Computed values

crystal & symmetry & expt. & method & remark & result \\
\hline
LiHg2TlS4 & I-42m, no. 121 & - & SevenNet-0+D3(BJ) (machine-learned potential) & - & C44 12.27 GPa; Hill-averaged Poisson ratio 0.433; polycrystalline longitudinal sound velocity 2.972 km s⁻¹; transverse acoustic velocity vT in polycrystalline form 1.022 km s⁻¹; Debye temperature derived from elastic moduli 119.2 K \\
HfZrCN & P4mm, no. 99 & - & PET-OMat-S (machine-learned potential) & - & C44 142.7 GPa; Hill-averaged Poisson ratio 0.221; polycrystalline longitudinal sound velocity 6.717 km s⁻¹; transverse acoustic velocity vT in polycrystalline form 4.018 km s⁻¹; Debye temperature derived from elastic moduli 572.3 K \\
CoRuAl & P3m1, no. 156 & - & PET-OMat-S (machine-learned potential) & - & C44 83.47 GPa; Hill-averaged Poisson ratio 0.284; polycrystalline longitudinal sound velocity 6.010 km s⁻¹; transverse acoustic velocity vT in polycrystalline form 3.299 km s⁻¹; Debye temperature derived from elastic moduli 461.7 K \\
Y4CuZn & P4/mmm, no. 123 & - & MACE-MPA-0 (machine-learned potential) & - & C44 32.19 GPa; Hill-averaged Poisson ratio 0.281; polycrystalline longitudinal sound velocity 4.083 km s⁻¹; transverse acoustic velocity vT in polycrystalline form 2.253 km s⁻¹; Debye temperature derived from elastic moduli 252.6 K \\
Zn7S3Te4 & R3m, no. 160 & - & Stillinger-Weber (force field) & - & C44 26.04 GPa; Hill-averaged Poisson ratio 0.336; polycrystalline longitudinal sound velocity 5.188 km s⁻¹; transverse acoustic velocity vT in polycrystalline form 2.581 km s⁻¹; Debye temperature derived from elastic moduli 296.1 K \\
Ge2Sn2S3Se & R-3m, no. 166 & - & PET-OMAD-S (machine-learned potential) & - & C44 52.11 GPa; Hill-averaged Poisson ratio 0.289; polycrystalline longitudinal sound velocity 4.389 km s⁻¹; transverse acoustic velocity vT in polycrystalline form 2.390 km s⁻¹; Debye temperature derived from elastic moduli 284.1 K \\
MoPt3 & Pm-3m, no. 221 & - & HSE06 & - & C44 145.4 GPa; largest atomic spin magnetic moment 1.892 μB; Hill-averaged Poisson ratio 0.322; polycrystalline longitudinal sound velocity 4.747 km s⁻¹; transverse acoustic velocity vT in polycrystalline form 2.431 km s⁻¹; Debye temperature derived from elastic moduli 326.6 K \\
La2Ni2O7 & Fd-3m & - & r²SCAN & - & C44 97.82 GPa; Hill-averaged Poisson ratio 0.303; polycrystalline longitudinal sound velocity 6.710 km s⁻¹; transverse acoustic velocity vT in polycrystalline form 3.565 km s⁻¹; Debye temperature derived from elastic moduli 516.5 K \\
VTi2Si2C5 & P3m1, no. 156 & - & MACE-MPA-0 (machine-learned potential) & - & C44 50.48 GPa; Hill-averaged Poisson ratio 0.306; polycrystalline longitudinal sound velocity 7.955 km s⁻¹; transverse acoustic velocity vT in polycrystalline form 4.203 km s⁻¹; Debye temperature derived from elastic moduli 615.7 K \\
NiCd8 & I4/mmm, no. 139 & - & MACE-MPA-0 (machine-learned potential) & - & C44 6.77 GPa; Hill-averaged Poisson ratio 0.440 \\
B2 RuAl & Pm-3m & Poisson's ratio 0.28 (polycrystal, experimental column of Table 8) & PBEsol & - & C44 137.0 GPa; Hill-averaged Poisson ratio 0.276; polycrystalline longitudinal sound velocity 6.830 km s⁻¹; transverse acoustic velocity vT in polycrystalline form 3.801 km s⁻¹; Debye temperature derived from elastic moduli 533.5 K \\
MgZnMo2As4 & P-3m1, no. 164 & - & MACE-MPA-0 (machine-learned potential) & doubtful: it relaxed to a cell whose proportions differ from the given one's by over 8% & C44 41.86 GPa; Hill-averaged Poisson ratio 0.329; polycrystalline longitudinal sound velocity 4.466 km s⁻¹; transverse acoustic velocity vT in polycrystalline form 2.256 km s⁻¹; Debye temperature derived from elastic moduli 287.6 K \\
Pb2TiTaO6 & P4/mmm, no. 123 & - & MACE-MPA-0 (machine-learned potential) & - & C44 65.07 GPa; Hill-averaged Poisson ratio 0.306; polycrystalline longitudinal sound velocity 5.217 km s⁻¹; transverse acoustic velocity vT in polycrystalline form 2.756 km s⁻¹; Debye temperature derived from elastic moduli 387.5 K \\
Sc3IrZn2 & P4/mmm, no. 123 & - & PET-OMat-S (machine-learned potential) & - & C44 65.81 GPa; Hill-averaged Poisson ratio 0.304; polycrystalline longitudinal sound velocity 4.609 km s⁻¹; transverse acoustic velocity vT in polycrystalline form 2.445 km s⁻¹; Debye temperature derived from elastic moduli 309.9 K \\
Ti5Ni4Pt & P4/mmm, no. 123 & - & EAM (force field) & doubtful: it relaxed to a cell whose proportions differ from the given one's by over 8% & C44 86.96 GPa; Hill-averaged Poisson ratio 0.377 \\
Ba7Bi3S2 & I4/mmm & - & SevenNet-l3i5 (machine-learned potential) & - & C44 6.84 GPa; Hill-averaged Poisson ratio 0.327; polycrystalline longitudinal sound velocity 2.969 km s⁻¹; transverse acoustic velocity vT in polycrystalline form 1.506 km s⁻¹; Debye temperature derived from elastic moduli 141.8 K \\